Within MACE-MPA-0 (machine-learned potential), Ru8GeSi7 in Cm is found to have a polycrystalline shear modulus in the Voigt-Reuss-Hill approximation of 112.0 GPa, a Hill-averaged Young's modulus of 282.8 GPa, a ν_VRH of 0.262, a longitudinal wave velocity of the polycrystalline aggregate of 6.589 km s⁻¹, a polycrystalline transverse sound velocity of 3.742 km s⁻¹ and a Debye temperature from elastic constants of 514.1 K.
Within PET-MAD-S 1.6 (machine-learned potential), RbF (rubidium fluoride) in Fm-3m (+2% uniaxial strain along [110]) is found to have a volume per atom of 22 A^3/atom. In experiments on unstrained RbF (Fm-3m), the volume is 22.43 Å³/atom (diffraction).
Within DFT-LDA, Sn2HfGeSi2N8 in Pm is found to have a calculated VBM–CBM gap of 1.6 eV.
Within DFT (PBE), ordered Sc0.6In0.2Al0.2N in R3m (-1% uniaxial strain along [1-100]) is found to have a lattice parameter a of 3.157 Å, a lattice parameter c of 38.57 Å, a ρ of 5.153 g/cm3, an average nearest-neighbor distance of 2.200 Å, a distance from scandium to the closest atom in its first coordination shell of 2.217 Å and a maximum distance from Sc to its first-shell neighbors of 2.259 Å.
Within DFT (PBE), Fe2Ni2N in P4/mmm (+1.2% biaxial strain in the (001) plane) is found to have a DOS near E_F (about ±0.2 eV) of 0.893 states/eV per atom, a spin polarization near E_F of -65.40 %, a largest local spin magnetic moment μ_spin of 2.754 μB, a strain-induced change in total energy of 3.787 meV atom⁻¹ and an average in-plane stress (σ_xx + σ_yy)/2 (tensile > 0) of 4.541 GPa.
Within SCAN, TaMo5 in P2/m is found to have a DOS near E_F (about ±0.2 eV) of 0.452 states/eV per atom.
Bi2FeAlO6 in R3 (-1% uniaxial strain along [0001]) was studied in DFT (PBEsol) (remark: not the ground state), where its total magnetic moment per atom equals 0.5 Bohr magnetons per atom.
LuHgSn in F-43m was studied in rSCAN, where its volume per atom equals 27 A^3/atom.
Within PET-OMAD-S (machine-learned potential), Y2Sc2GaN5 in I4/mmm is found to have a B_0 of 175 GPa.
Within PET-MAD-S 1.6 (machine-learned potential), ordered InTe0.5S0.5 in Fmmm (+0.8% biaxial strain in the (001) plane) is found to have a strain-induced change in total energy of 0.530 meV atom⁻¹ and an average in-plane stress (σ_xx + σ_yy)/2 (tensile > 0) of 0.366 GPa.
Within DFT (PBE), ordered Sn0.75Si0.25O2 in R-3 (-3% biaxial strain in the (10-10) plane) is found to have a volume per atom of 10 A^3/atom.
Within DFT (PBEsol), Al4PAs3 in Pmm2 is found to have an electron band mass of 0.30 mₑ.
Within PBE+D3(BJ), TaMo3S4Se4 in P3m1 is found to have a volume per atom of 19 A^3/atom.
Within r²SCAN+D3(BJ), ordered Zr0.5Ti0.5Se2 in P2/m is found to have a lattice parameter a of 6.082 Å, a lattice parameter b of 3.671 Å, a lattice parameter c of 6.360 Å, a ρ of 5.320 g/cm3, an average nearest-neighbor distance of 2.590 Å and a conventional unit cell angle β of 90.05 deg.
Within TPSS, Pb2CdAs2 in Cmc21 (remark: doubtful) is found to have an electron band mass of 0.36 mₑ.
fcc cobalt was studied in DFT-LDA, where its total magnetic moment per atom equals 1.5 Bohr magnetons per atom. Experimentally, it has a saturation moment per atom of 1.7 μB (fcc, bulk phase value).
Within DFT (PBE), Ta6CN2 in P312 is found to have a DOS near E_F (about ±0.4 eV) of 0.313 states/eV per atom.
PtNi3GeSi3 in Pm (-3% uniaxial strain along [100]) was studied in DFT-LDA, where its volume per atom equals 13 A^3/atom.
Sn (tin) in Pm-3m was studied in DFT (PBE), where its volume per atom equals 29 A^3/atom. Measurements on Sn (I41/amd) find a volume of 27.05 Å³/atom (diffraction).
M'-YTaO4 in P2/c (+1.6% biaxial strain in the (001) plane) was studied in DFT (PBE), where its wavenumber of the lowest-lying optical phonon at the Brillouin zone centre (negative if imaginary) equals 85.80 1/cm, its average electronic part of the relative permittivity equals 4.590 and its directionally averaged long-wavelength refractive index equals 2.142.
Within HSEsol, PbCaTi2O6 in P4/mmm (at 4.5 GPa) is found to have a calculated VBM–CBM gap of 3.2 eV.
Within DFT (PBE), Ni2AlAs in Pmn21 (+1.6% biaxial strain in the (001) plane) is found to have a volume per atom of 14 A^3/atom.
Within DFT-LDA, AsSe (arsenic monoselenide) in Fm-3m is found to have a ΔE_f of 0.1 eV/atom. Experimentally, As4Se4 (monoclinic, P21/c) has a formation enthalpy of -154 kJ/mol (298.15 K).
Within PBE+D3(BJ), BrF3 (bromine trifluoride) in Cmc21 (+0.5% biaxial strain in the (001) plane) is found to have a hole effective mass (harmonic mean over directions) of 2.115 mₑ.